DFT results

crystal, space group, case, method, remark, highest optical phonon frequency at Γ [cm^-1], lab value
PbF2, Fm-3m, -, DFT (PBEsol), without LO-TO splitting, 249, "highest zone-centre phonon = 257 cm⁻¹ (300 K, Raman scattering)"
orthorhombic TiSi, Cmmm, -, DFT (PBEsol), without LO-TO splitting, 366, -
orthorhombic In7P6As, Imm2, -, GFN1-xTB (tight binding), without LO-TO splitting, 350, -
trigonal TaHf2C3, P-3m1, -, PET-MAD-S 1.6 (machine-learned potential), without LO-TO splitting, 630, -
hexagonal WN, P63/mmc, -, DFT (PBE), without LO-TO splitting, 586, -
monoclinic AgMg2InSe4, Cm, -, MACE-MPA-0 (machine-learned potential), without LO-TO splitting, 275, -
GeTiO4, F-43m, -1.5% biaxial strain in the (001) plane, DFT (PBE), without LO-TO splitting, 1005, -
tetragonal ordered Sn0.0625Ge0.0625Si0.875, P-42m, -, DFT (PBE), without LO-TO splitting, 482, -
Ca2Hf2SiCl5, Immm, -, PET-OMAD-S (machine-learned potential), without LO-TO splitting, 470, -
orthorhombic Ca2ZrGeO6, Amm2, -, r2SCAN+rVV10, without LO-TO splitting, 843, -
AlB2, P6/mmm, -, PET-OMat-S (machine-learned potential), without LO-TO splitting, 961, "highest zone-centre phonon = 980 cm⁻¹ (hexagonal AlB2-type, Raman scattering)"
trigonal ordered Ga0.5Al0.5P, P3m1, under an applied pressure of 2 GPa, GFN1-xTB (tight binding), without LO-TO splitting, 391, -
trigonal Bi2O3, P-3m1, -, DFT (PBE), without LO-TO splitting, 405, -
ZrO2, P42/nmc, "+3% uniaxial strain along [110], other dimensions held", DFT (PBEsol), without LO-TO splitting, 624, "unstrained ZrO2 (tetragonal, P42/nmc): highest zone-centre phonon = 648 cm⁻¹ (powder, Raman spectroscopy)"
wurtzite InN, -, "(11-20) in-plane biaxial strain of -3.6%, no out-of-plane cell relaxation", DFT (PBEsol), without LO-TO splitting, 612, "InN (F-43m): highest zone-centre phonon = 457 cm⁻¹ (film, Raman scattering)"
cadmoselite (CdSe), -, -1.6% equibiaxial strain in (11-20), bond-order (force field), without LO-TO splitting, 234, -
rhombohedral MoSTe, R3m, -1.6% equibiaxial strain in (0001), optB88-vdW, without LO-TO splitting, 402, -
rhombohedral Zr3Si3N8, R3, -, SevenNet-l3i5 (machine-learned potential), without LO-TO splitting, 847, -
cubic perovskite CsCdF3, -, "(111) in-plane biaxial strain of +3%, no out-of-plane cell relaxation", DFT (PBE), without LO-TO splitting, 281, -
rhombohedral ordered In0.5Ga0.5Bi, R-3m, -, vdW-DF-cx, without LO-TO splitting, 115, -
tetragonal ordered Mg0.5Zn0.5Ag3, P4/mmm, -, PET-OMAD-S (machine-learned potential), without LO-TO splitting, 233, -
trigonal ordered Sn0.5Ge0.25Si0.25, P3m1, +1.5% equibiaxial strain in (0001), PET-OMAD-S (machine-learned potential), without LO-TO splitting, 317, -
orthorhombic Cd2SbTaAs4, Pmm2, -, DFT (PBEsol), without LO-TO splitting, 267, -
cubic CeOTe, F-43m, -, MACE-MPA-0 (machine-learned potential), without LO-TO splitting, 177, -
hexagonal ScBN2, P-6m2, -, rVV10, without LO-TO splitting, 886, -
PdNi7, P2/m, -, MACE-MPA-0 (machine-learned potential), without LO-TO splitting, 288, -
orthorhombic ordered Sn0.5Ge0.5O2, Cmmm, +1.2% strain applied along the [010] axis, r2SCAN meta-GGA, without LO-TO splitting, 795, -
tetragonal BaAl2TiO6, I-42m, -, rigid-ion Morse (force field), without LO-TO splitting, 822, -
B2 TiCo, Pm-3m, -, SevenNet-0 (machine-learned potential), without LO-TO splitting, 147, -
trigonal ordered ZnSe0.5Te0.5, P3m1, -, SevenNet-0 (machine-learned potential), without LO-TO splitting, 185, -
zinc-blende GaN, -, +1.6% strain applied along the [001] axis, DFT-LDA, without LO-TO splitting, 553, unstrained GaN (F-43m): highest zone-centre phonon = 552 cm⁻¹
cubic Nb3Mo, Fm-3m, -, MACE-MPA-0 (machine-learned potential), without LO-TO splitting, 230, -